DFT (r2SCAN) predicts that MoCoB4 (Pmma) has a theoretical electronic band gap of 0.00 eV.
hybrid DFT (HSE06) predicts that CsRbTlAlS4 (C2/c) has a theoretical electronic band gap of 2.55 eV.
hybrid DFT (HSE06) predicts that CsK5Mg6F18 (C2/m) has a theoretical electronic band gap of 9.59 eV.
hybrid DFT (HSE06) predicts that GaS (gallium(II) sulfide) (C2/m) has a theoretical electronic band gap of 2.58 eV. As measured, GaS (β) has a band gap of 2.5 eV (indirect).
hybrid DFT (HSE06) gives Cu3TaSe2S2 (Cmm2) a theoretical electronic band gap of 2.60 eV.
hybrid DFT (HSE06) gives CsY2CuTeSe3 (Cmcm) a theoretical electronic band gap of 1.86 eV.
GW (G0W0 from r²SCAN) gives K28H26O (Cm) a theoretical electronic band gap of 3.52 eV.
hybrid DFT (HSE06) predicts that beta′-molybdenum(VI) oxide has a theoretical electronic band gap of 2.83 eV. Experiment gives MoO3 (orthorhombic layered, Pnma) a band gap of 3.0 eV.